## SnPbGe3Si3 (space group Pm, #6)
r2SCAN results
lowest optical-branch frequency at the BZ center (negative for an imaginary mode): 42.78 cm⁻¹

## RbHgInF6 (space group P312, #149)
SevenNet-0 (machine-learned potential) results
G_Hill: 8.65 GPa
E_Hill: 22.85 GPa
elastic stiffness constant C11: 44.82 GPa
elastic stiffness constant C12: 27.51 GPa
elastic stiffness constant C13: 11.53 GPa
elastic stiffness constant C33: 21.84 GPa

## tritin tetraoxide (space group P21/c, #14), +2.4% (100) biaxial strain
r²SCAN+rVV10 results
volume: 17 A^3/atom

## Ti4TaCo3 (space group P4/mmm, #123)
r2SCAN results
electronic density of states near the Fermi level (within about 0.2 eV): 0.995 states/eV per atom

## PdAuIn2 (space group P-3m1, #164)
HSE06 results
remark: without LO-TO splitting
top zone-centre optical mode: 193 cm⁻¹

## Ga3AlAsSbP2 (space group Pmm2, #25)
r2SCAN results
remark: doubtful
hole effective mass (harmonic mean over directions): 0.304 m0

## cubic GeTe (space group Fm-3m)
LAK results
volume: 29 A^3/atom
measured: volume 27.16 Å³/atom (diffraction)

## IrCu3 (space group P-6m2)
MACE-MPA-0 (machine-learned potential) results
E_f: 0.1 eV/atom